First-principles data

LDA predicts that 4H-silicon carbide (+2.4% uniaxial strain along [11-20], other dimensions held) has a calculated smallest valence-to-conduction band gap at the same k-point of 3.279 eV. When unstrained SiC (cubic, F-43m) is measured, the smallest direct gap is 6.0 eV (300 K).

r2SCAN predicts that MgCdPt$_{2}$O$_{6}$ in R3 (remark: without LO-TO splitting) has a highest Γ-point phonon frequency of 627 cm⁻¹.

r2SCAN predicts that PbSi$_{3}$ in C2/m has an avg. NN distance at the Pb site (4 neighbors) of 2.660 Å.

GFN1-xTB (tight binding) gives Ga$_{3}$AlP$_{3}$N in Amm2 a Debye temperature from elastic constants of 389.2 K.

HLE16 gives LaYW$_{2}$N$_{6}$ in Amm2 (remark: doubtful) an average ε$_{∞}$ of 8.441 and a static refractive index n(0) averaged over directions of 2.905.

PET-OMAD-S (machine-learned potential) predicts that Ti2S in P-3m1 has a volume of 15.6 Å³/atom. When Ti2S (Pnnm) is measured, the volume is 14.72 Å³/atom (diffraction).

rVV10 gives Hf2SSeTe2 in P3m1 an E$_{f}$ of -1.10 eV atom⁻¹.

HSE06 gives Cd8S2Te3Se3 in P1 a ρ of 5.428 g cm⁻³, an average nearest-neighbour interatomic distance of 2.629 Å, an a-axis length of 7.198 Å, a b-axis lattice constant of 7.632 Å, a lattice constant c of 8.815 Å and a mean separation ⟨d⟩ between selenium and its 4 closest neighbors of 2.673 Å.

HSE06+D3 predicts that Sr$_{2}$SeI$_{2}$ in P$\bar{3}$m1 (remark: without LO-TO splitting) has a highest Γ-point phonon frequency of 165 cm⁻¹.

HSE06 predicts that Sc$_{2}$MoAl$_{5}$ in I4mm (remark: doubtful: it includes the strain energy of another functional's geometry) has an E$_{f}$ of -0.37 eV atom⁻¹.

optB86b-vdW gives BaAgIn$_{2}$Ge in Imm2 a volume of 26.1 Å³/atom.

PET-OMat-S (machine-learned potential) predicts that InGa2Al3As4Sb2 in Cm has an E$_{f}$ of -0.27 eV atom⁻¹.

r2SCAN+D3(BJ) predicts that Ar (argon) in Pm$\bar{3}$n (at 1.5 GPa) (remark: doubtful: two programs disagree under rVV10) has a lowest optical-branch frequency at the BZ center (negative for an imaginary mode) of 35.59 cm⁻¹.

HSE06+D3(BJ) gives SnSe$_{2}$ (tin(IV) selenide) in Fd$\bar{3}$m (remark: doubtful: it includes the strain energy of another functional's geometry) an energy relative to the 1T phase of 8.14 meV per atom.

r2SCAN+D3(BJ) predicts that MgZnPb$_{2}$Br$_{8}$ in C2/m (-3% uniaxial strain along [010]) has a volume of 30.1 Å³/atom.

HSE06 predicts that K$_{2}$ThCu$_{2}$S$_{4}$ in C2/m (at 1.5 GPa) has an a-axis length of 14.44 Å, a b-axis lattice constant of 4.001 Å, a lattice constant c of 7.500 Å, a ρ of 4.612 g cm⁻³, an average nearest-neighbour interatomic distance of 2.595 Å and a shortest S–neighbor distance in the first coordination shell of 2.363 Å. As measured, K2ThCu2S4 (C2/m) has a = 14.522, b = 4.026, c = 7.566 Å (on the paper's own axes).